crystal	symmetry	system	method	remark	result	experimental value
cubic TiNi₂	Fd3̄m	-1.6% uniaxial strain along [001]	HSE06	-	computed energy gap 0.00 eV	-
orthorhombic sodium tetrathioarsenate	Pmn2₁	on the lattice of Ag3AsS4	PET-OMAD-S+D3(BJ) (machine-learned potential)	-	lowest optical phonon frequency at Γ (imaginary shown as negative) 10.15 1/cm	-
tetragonal V₃Re₅	P4/mmm	-	HSE06	-	lowest optical phonon frequency at Γ (imaginary shown as negative) 79.93 1/cm	-
monoclinic Cu₂HgGeTe₂SSe	Cm	+1.2% uniaxial strain along [001]	LDA	-	DOS within ~0.2 eV of EF 0.102 states/eV per atom; E_strain 0.783 meV atom⁻¹; axial stress under uniaxial loading (tensile positive) 0.851 GPa	-
monoclinic ordered In₀.₆Ga₀.₂Al₀.₂P	Cm	-	PET-OMat-S (machine-learned potential)	-	volume per atom 24.0 Å³ per atom	-
orthorhombic Ag₂ZnSiS₂Se₂	Fmm2	-	r2SCAN	-	volume per atom 22.4 Å³ per atom	-
CuH4WNS4	I-4	-	HSE06+D3(BJ)	without LO-TO splitting	ω_max(Γ) 3427 1/cm	-
Cu2CdSiS2TeSe	P1	-	HLE17	-	direction-averaged hole mass mh (harmonic mean) 0.950 m_0	-
tetragonal CaHfTiPt₂	I4̄m2	-	PBEsol	-	intrinsic resistivity at 300 K 24.6 μΩ-cm	-
trigonal Ag₂HfAs₂	P3̄m1	-	PET-OMat-S (machine-learned potential)	-	VRH shear modulus G 36.95 GPa; VRH Young's modulus 97.60 GPa; single-crystal elastic constant C11 146.7 GPa; single-crystal elastic constant C12 72.72 GPa; single-crystal elastic constant C13 68.75 GPa; single-crystal elastic constant C33 111.7 GPa	-
tetragonal AuCu₅Sn₂	I4/mmm	on the lattice of AuCu5Ga2	r2SCAN	-	DOS within ~0.2 eV of EF 0.248 states/eV per atom	-
monoclinic ZrVSi₂O₇	C2	-	CHGNet 0.3.0 (machine-learned potential)	-	volume per atom 12.2 Å³ per atom	-
orthorhombic ScLiGaAl	Pmmm	-	PBEsol	-	polycrystalline shear wave velocity 3.516 km/s; Debye temperature derived from elastic moduli 452.3 K	-
tetragonal AuNi₂Zn	I4̄m2	-	MACE-MPA-0 (machine-learned potential)	-	compression modulus 150 GPa	-
trigonal ordered Sn₀.₅Ge₀.₅	P3̄m1	+1.6% biaxial strain in the (0001) plane	r2SCAN	-	unit-cell edge length a 4.381 Å; c-axis lattice parameter 7.156 Å; density 5.343 g/cm³; avg. NN distance rNN 2.645 Å; shortest Sn–X distance (X in the first shell) 2.664 Å; maximum first-shell Sn–neighbour separation r_max 2.767 Å	-
cubic ordered Ga₀.₇₅Al₀.₂₅N	P4̄3m	+0.8% uniaxial strain along [001]	DD-RSH-CAM	-	computed lowest direct bandgap 4.050 eV	Ga0.75Al0.25N (alloy, P63mc): band gap 3.95 eV (film, 106 nm, 300 K, spectroscopic ellipsometry)
tetragonal Sc₂InN₃	I4/mmm	-	LDA	-	computed lowest direct bandgap 0.468 eV	-
rhombohedral HgBe₃S₃Se	R3m	-2% uniaxial strain along [11-20]	vdW-DF2	-	computed energy gap 0.69 eV	-
CuInSn	P42/mmc	-	r2SCAN+D3(BJ)-ATM	-	volume per atom 21.1 Å³ per atom	-
hexagonal NbIrIn	P6̄2m	-	HSE06	-	computed energy gap 0.00 eV	-
orthorhombic SrAlGaPo₄	I222	-	PET-MAD-S 1.6+D3(BJ) (machine-learned potential)	-	formation enthalpy -0.68 eV per atom	-
rhombohedral ordered Sc₀.₂₅In₀.₅Al₀.₂₅N	R3m	+1% biaxial strain in the (0001) plane	r2SCAN	-	volume per atom 11.4 Å³ per atom	-
hexagonal ScAgGa	P6̄m2	-	PET-OMat-S (machine-learned potential)	-	compression modulus 83 GPa	-
monoclinic CaLaAgTe₃	P2₁/m	-	r2SCAN	-	volume per atom 31.8 Å³ per atom	-